First-principles data

formula	space group	system	functional	remark	result	experimental value
triclinic C₃₁H₂₇NO	P1	+1.2% biaxial strain in the (100) plane	rVV10	-	V/N 9.2 A^3/atom	unstrained C31H27NO (P1): volume = 9.54 Å³/atom (293 K, diffraction)
cubic Cr₆GaGe	Pm-3	+2.4% biaxial strain in the (001) plane, other dimensions held	PBEsol	-	D(E) averaged from about 0.2 eV below to about 0.2 eV above EF 0.803 states/eV per atom; E(ε) − E(0) 21.84 meV atom⁻¹; average in-plane normal stress (+ tensile, − compressive) 12.56 GPa	-
tetragonal Bi₂GaIn₂P	I-4m2	+3.6% shear strain between [001] and [110]	PBEsol+D3(BJ)	-	computed electronic band gap 0.00 eV	-
hexagonal MnNi₇	P-6m2	-	MACE-MPA-0 (machine-learned potential)	-	elastic stiffness constant C44 65.40 GPa; isotropic Poisson ratio (VRH) 0.311; polycrystalline longitudinal sound velocity 5.837 km s⁻¹; transverse acoustic velocity vT in polycrystalline form 3.059 km s⁻¹; elastic-constant Debye temperature TD 456.3 K	-
La3In2Ga	P-3m1	+1.6% biaxial strain in the (11-20) plane	r2SCAN	-	length of lattice vector a 5.557 Å; lattice constant c 6.878 Å; density 6.550 g/cm^3; average nearest-neighbor distance 3.337 Å; shortest bond length from In to its first coordination sphere 3.348 Å; maximum distance from In to its first-shell neighbors 3.997 Å	-
tetragonal Ba₂O₆SnTi	P4/mmm	+1.8% shear strain between [001] and [110]	PBEsol	-	computed electronic band gap 2.46 eV	-
tetragonal O₆Pb₂SnZr	P4mm	-	MACE-MPA-0 (machine-learned potential)	-	V/N 14.7 A^3/atom	-
Hf6CoSe2	P-62m	-	rVV10	-	D(E) averaged from about 0.2 eV below to about 0.2 eV above EF 0.566 states/eV per atom; GH 67.60 GPa; Young's modulus (Voigt–Reuss–Hill average) 172.4 GPa; elastic stiffness constant C11 204.3 GPa; elastic stiffness constant C12 84.45 GPa; elastic stiffness constant C13 91.20 GPa	-
Pt2Cu3Ga2	R3m	+3% uniaxial strain along [0001], other dimensions held	PBEsol	-	computed electronic band gap 0.00 eV	-
trigonal CdLi₂STe	P3m1	+1.5% biaxial strain in the (0001) plane	r²SCAN+SOC	-	conduction-band effective mass 0.19 m_0	-
hexagonal GeNi₂Zr	P6₃/mmc	+2.4% biaxial strain in the (0001) plane, other dimensions held	r2SCAN	-	D(E) averaged from about 0.2 eV below to about 0.2 eV above EF 0.675 states/eV per atom; E(ε) − E(0) 20.90 meV atom⁻¹; average in-plane normal stress (+ tensile, − compressive) 9.360 GPa	-
monoclinic C₅H₅NO₃S	P2₁/c	at 2 GPa	rVV10	-	V/N 8.9 A^3/atom	C5H5NO3S (P21/c) at ambient pressure: volume = 10.26 Å³/atom (298 K, diffraction)
orthorhombic AlNZr₃	Cmcm	+1% uniaxial strain along [010]	PBEsol	-	computed electronic band gap 0.00 eV	-
orthorhombic ordered AlP₀.₅Sb₀.₅	Pmc2₁	-	PBEsol	-	conduction-band effective mass 0.24 m_0	-
tetragonal Cd₃PbS₃Se	P4/mmm	-	WC	-	D(E) averaged from about 0.2 eV below to about 0.2 eV above EF 0.149 states/eV per atom	-
monoclinic Co₃Ru₇	C2/m	-	PET-OMat-S (machine-learned potential)	without LO-TO splitting	highest phonon wavenumber at q = 0 (without LO–TO splitting) 221 cm-1	-
tetragonal PbS₂Zn	P4/mmm	-	HSE06	-	D(E) averaged from about 0.2 eV below to about 0.2 eV above EF 0.130 states/eV per atom	-
Sr2NbN3	C2/c	-	M08-HX	doubtful: the step to a band edge, which was taken from another method's bands, may not hold here	computed electronic band gap 5.66 eV	-
rhombohedral Pb₄SrTe₅	R-3m	-	PET-OMat-S (machine-learned potential)	-	V/N 36.1 A^3/atom	-
Hf4BO3	Pm-3m	on the lattice of Hf4BN3	SevenNet-0 (machine-learned potential)	-	GH 71.05 GPa; Young's modulus (Voigt–Reuss–Hill average) 195.8 GPa; elastic stiffness constant C11 465.9 GPa; elastic stiffness constant C12 168.9 GPa; elastic stiffness constant C44 41.22 GPa; isotropic Poisson ratio (VRH) 0.378	-
monoclinic C₅H₅ClIAs	P2₁/m	-	TASK	doubtful	directionally averaged hole effective mass (harmonic mean) 5.732 m_0	-
rhombohedral C₃Ti₂V₂	R3m	+1% biaxial strain in the (0001) plane	r2SCAN	-	D(E) averaged from about 0.2 eV below to about 0.2 eV above EF 0.433 states/eV per atom; E(ε) − E(0) 2.861 meV atom⁻¹; average in-plane normal stress (+ tensile, − compressive) 4.476 GPa	-
hexagonal AlCoNb	P-62m	-	PBEsol	-	formation energy from the elements -0.38 eV per atom	-
Hf2TaRu	P4/mmm	-	TM	-	V/N 18.2 A^3/atom	-
ordered W₀.₅Mo₀.₅O₃	-	two-dimensional (2D) nanosheet, -1% biaxial strain in its plane	r2SCAN	doubtful	ionization energy 9.11 eV	-
tetragonal CGa₂Nb₆	I4/mmm	-	LDA	-	V/N 15.7 A^3/atom	-
hexagonal Al₃Ru	P6₃/mmc	-	SevenNet-l3i5 (machine-learned potential)	-	GH 22.35 GPa; Young's modulus (Voigt–Reuss–Hill average) 63.50 GPa; elastic stiffness constant C11 193.4 GPa; elastic stiffness constant C12 160.3 GPa; elastic stiffness constant C13 83.32 GPa; elastic stiffness constant C33 178.7 GPa	-
monoclinic Co₃PdS₄Se₄	C2/m	-	r²SCAN+rVV10	-	average Pd-site bond length (6 nearest neighbors) 2.420 Å	-
tetragonal OPRuY	P4/nmm	-1% biaxial strain in the (001) plane	PBEsol	-	V/N 15.0 A^3/atom	-
trigonal C₂Hf₃ScTe₂	P-3m1	P-3m1 order with 17% unlike pairs	r2SCAN	-	formation energy from the elements -1.01 eV per atom	-
orthorhombic Hf₂SZr	Cmcm	-	r²SCAN+SOC	-	formation energy from the elements -0.85 eV per atom	-
tetragonal FeGa₅Ni₄	P4/mmm	on the lattice of Ru4FeGa5	PBEsol+DMFT	-	maximum long-time d-shell magnetic moment in the paramagnetic phase 0.738 μ_B; largest instantaneous d-shell magnetic moment 1.889 μ_B; quasiparticle mass renormalization 1.499	-